formula  space group  case  measured  functional  remark  result
sylvite (muriate of potash)  -  -  a = 6.28 Å (298 K, x-ray diffraction)  BEEF-vdW  -  a 6.436 Å
uranium diarsenide  P4/nmm, tetragonal  -  formation enthalpy = -251 kJ/mol (298 K)  LAK  -  formation energy per atom -0.86 eV atom⁻¹
Ru2VGe  Fm-3m  -  -  LAK  -  spin contribution to the V magnetic moment 1.06 μ_B
LB4  I41cd, tetragonal  -  a = 9.47, c = 10.26 Å (tetragonal)  LDA  -  a 9.319 Å; c 10.224 Å
yellow-phase caesium tin iodide  Pnma, orthorhombic  -  a = 10.35, b = 4.763, c = 17.684 Å (300 K, diffraction, on the paper's own axes)  PBE+D3  -  a 10.439 Å; lattice parameter b 4.708 Å; c 17.711 Å
ytterbium hexaboride  Pm-3m, cubic  -  -  PBE0  -  magnetization M 0.00 μB/atom
Laves phase CsBi2  Fd-3m, cubic  -  Debye temperature = 123 K (single crystal, calorimetric, low-temperature specific heat)  r2SCANh  -  Debye temp. 113 K
monoclinic lithium zirconium oxide  -  -  -  PET-MAD (a learned potential that was trained on r2SCAN), at its own relaxed structure and not DFT's  -  V/N 10.1 A^3/atom
Ce3Pd3Bi4  I-43d, cubic  -  -  vdW-DF-cx  -  spin contribution to the Ce magnetic moment 0.00 μ_B
cubic perovskite barium iridium trioxide  -  -  volume = 13.79 Å³/atom (diffraction)  rev-vdW-DF2  -  V/N 13.1 A^3/atom
Bi2WO6  Pca21  on the r2SCAN structure  -  G0W0 from r2SCAN, plus r2SCAN's shift by spin-orbit coupling  -  calculated smallest valence-to-conduction band separation at the same k-point 3.68 eV
Ba6Al4(B6O13)(B6O14)(BO3)2  P-1, triclinic  -  -  HSE06  -  calculated smallest valence-to-conduction band separation at the same k-point 6.25 eV
CsGeI3  R3m  -  band gap = 1.53 eV  B3LYP  it relaxed far from the starting structure  calculated E_gap 2.55 eV
Re2Al  I4/mmm  -  -  r2SCAN, corrected for spin-orbit coupling  -  formation energy per atom -0.27 eV atom⁻¹
Cs2AgBiBr6  Fm-3m  -  highest zone-centre phonon = 177.3 cm⁻¹ (single crystal, multi-wavelength Raman spectroscopy)  vdW-DF-cx  without LO-TO splitting  highest phonon wavenumber at q = 0 (without LO–TO splitting) 175 1/cm
ytterbium  Fm-3m, cubic  -  Yb (P63/mmc): volume = 41.63 Å³/atom (diffraction)  PBE+D3  -  V/N 33.0 A^3/atom
monoclinic CaSi2O5  -  -  -  PBE  -  G (polycrystalline average) 76.3 GPa; isotropic modulus of elasticity E 198 GPa; Poisson coefficient ν in the isotropic approximation 0.295; single-crystal elastic constant C11 238 GPa; single-crystal elastic constant C12 83.8 GPa; single-crystal elastic constant C13 84.5 GPa
Cs2AgVS4  Fddd, orthorhombic  using the r2SCAN-rVV10 relaxed structure  -  HSE06 with spin-orbit coupling  -  calculated smallest valence-to-conduction band separation at the same k-point 2.59 eV
Na7Co2O6  C2/c, monoclinic  -  -  rVV10  -  formation energy per atom -1.42 eV atom⁻¹
rock-salt barium monosulfide  Fm-3m, cubic  -  bulk modulus = 55.6 GPa  AM05  -  B_0 44 GPa
K2EuGeSe5  P21/c, monoclinic  -  volume = 29.22 Å³/atom (167 K, diffraction)  HSE06+D3  -  V/N 27.4 A^3/atom
B2 ruthenium monoaluminide  -  -  a = 2.992 Å (diffraction)  revPBE+D3  -  a 2.958 Å
L12 TaRh3  -  -  volume = 14.38 Å³/atom (diffraction)  PBE  -  V/N 14.7 A^3/atom
zinc-blende InAs  F-43m  on the r2SCAN+rVV10 structure  refractive index = 3.516 (cubic, at 1380 nm)  HSE06  on the structure from r²SCAN+rVV10, of the electrons alone, at long wavelengths  optical index n 3.46; birefringence Δn 0.000
Cs5P5Se12  P-4, tetragonal  -  volume = 33.46 Å³/atom (292 K, diffraction)  revTPSS  -  V/N 35.0 A^3/atom
Bi2Hg3S2Cl8  C2/m, monoclinic  -  band gap = 3.26 eV (optical measurement)  r2SCAN+rVV10, corrected for spin-orbit coupling  -  calculated smallest valence-to-conduction band separation at the same k-point 2.78 eV
hexagonal MnPtGa  P63/mmc  -  volume = 15.08 Å³/atom (diffraction)  revPBE+D3  -  V/N 14.3 A^3/atom
YAu3  Pmmn, orthorhombic  -  -  HSEsol  -  V/N 19.1 A^3/atom
hcp rhenium  P63/mmc, hexagonal  -  a = 2.76, c = 4.458 Å (powder X-ray diffraction)  PBE0  -  a 2.750 Å; c 4.445 Å
cerium(III) vanadate  I41/amd, tetragonal  -  bulk modulus = 112 GPa (powder, high-pressure XRD)  HSEsol  -  B_0 126 GPa
zircon-type yttrium chromate(V)  -  -  a = 7.089, c = 6.281 Å (zircon, 300 K, powder XRD)  BLYP  -  a 7.234 Å; c 6.339 Å
α-dibismuth trimolybdenum dodecaoxide  -  -  band gap = 2.88 eV  r2SCANh  -  calculated smallest valence-to-conduction band separation at the same k-point 3.69 eV